1. ThRu2 in Fd-3m, +2% biaxial strain in the (001) plane: CHGNet 0.3.0 (machine-learned potential) (remark: without LO-TO splitting) top zone-centre optical mode 68 cm⁻¹
2. orthorhombic FeMnNiPt in Pmmm: PET-OMat-S (machine-learned potential) (remark: without LO-TO splitting) top zone-centre optical mode 263 cm⁻¹
3. Ti4Cu5Ni in P4/mmm: MACE-MPA-0 (machine-learned potential) (remark: without LO-TO splitting) top zone-centre optical mode 238 cm⁻¹
4. orthorhombic LaPt4Si4Y in Cmmm: PET-OMAD-S (machine-learned potential) (remark: without LO-TO splitting) top zone-centre optical mode 364 cm⁻¹
5. CdMgS2 in P3m1: DFT (PBE) (remark: without LO-TO splitting) top zone-centre optical mode 314 cm⁻¹
6. wurtzite GaAs in P63mc, -2.25% uniaxial strain along [11-20], other dimensions held: revPBE (remark: without LO-TO splitting) top zone-centre optical mode 258 cm⁻¹ [lab value: GaAs (P63mc): highest zone-centre phonon = 267 cm⁻¹ (nanostructure, Raman scattering at room temperature)]
7. cubic Cd3S4Zn in P-43m: PBE+D3 (remark: without LO-TO splitting) top zone-centre optical mode 310 cm⁻¹
8. fluorite-type CoSi2 in Fm-3m: DFT (PBEsol) (remark: without LO-TO splitting) top zone-centre optical mode 345 cm⁻¹
9. tetragonal GeSi2Sn in P-4m2, +2.4% biaxial strain in the (001) plane: PET-OMat-S (machine-learned potential) (remark: without LO-TO splitting) top zone-centre optical mode 351 cm⁻¹
10. CoCl2 (cobalt chloride), two-dimensional crystal: PW91 (remark: without LO-TO splitting) top zone-centre optical mode 252 cm⁻¹
11. orthorhombic N8W3 in Cmmm: PET-OMAD-S (machine-learned potential) (remark: without LO-TO splitting) top zone-centre optical mode 887 cm⁻¹
12. cubic Ir3Pb in Pm-3m: rev-vdW-DF2 (remark: without LO-TO splitting) top zone-centre optical mode 162 cm⁻¹
13. GeSe (germanium selenide), two-dimensional crystal, +0.75% uniaxial strain along a shortest lattice vector: DFT (PBEsol) (remark: without LO-TO splitting) top zone-centre optical mode 237 cm⁻¹
14. 4H-SiC in P63mc, +2% uniaxial strain along [11-20]: Tersoff (force field) (remark: without LO-TO splitting) top zone-centre optical mode 966 cm⁻¹ [lab value: unstrained SiC (3-layer polytype, F-43m): highest zone-centre phonon = 795 cm⁻¹ (Raman)]
15. orthorhombic AuPdTa2 in Pmmm: MACE-MPA-0 (machine-learned potential) (remark: without LO-TO splitting) top zone-centre optical mode 168 cm⁻¹
16. trigonal LaLuO3 (lanthanum lutetium oxide) in P3m1: DFT (PBEsol) (remark: without LO-TO splitting) top zone-centre optical mode 517 cm⁻¹
17. hcp zinc in P63/mmc, +1% uniaxial strain along [0001]: PET-OMat-S (machine-learned potential) (remark: without LO-TO splitting) top zone-centre optical mode 164 cm⁻¹ [lab value: unstrained Zn (hcp, P63/mmc): highest zone-centre phonon = 4.57 THz (80 K, Γ3+ mode)]
18. tetragonal GeS2SiZr2 in P-4m2: BLYP (remark: without LO-TO splitting) top zone-centre optical mode 282 cm⁻¹
19. trigonal Mg6S5Se in P3m1: DFT (PBEsol) (remark: without LO-TO splitting) top zone-centre optical mode 405 cm⁻¹
20. orthorhombic Co2Fe3Ni7 in Amm2: MACE-MPA-0 (machine-learned potential) (remark: without LO-TO splitting) top zone-centre optical mode 259 cm⁻¹
21. hexagonal BN (boron nitride) in P-6m2: r2SCAN+rVV10 (remark: without LO-TO splitting) top zone-centre optical mode 1367 cm⁻¹ [lab value: BN (hexagonal, AA' stacking, P63/mmc): highest zone-centre phonon = 1367 cm⁻¹ (infrared spectroscopy)]
22. WSe2, sheet, +4% biaxial strain in its plane: DFT (PBEsol) (remark: without LO-TO splitting) top zone-centre optical mode 296 cm⁻¹
23. Ta6AuAg in Pm-3: SevenNet-l3i5 (machine-learned potential) (remark: without LO-TO splitting) top zone-centre optical mode 192 cm⁻¹
24. Ni3Cu3Sn2 in Amm2: MACE-MPA-0 (machine-learned potential) (remark: without LO-TO splitting) top zone-centre optical mode 217 cm⁻¹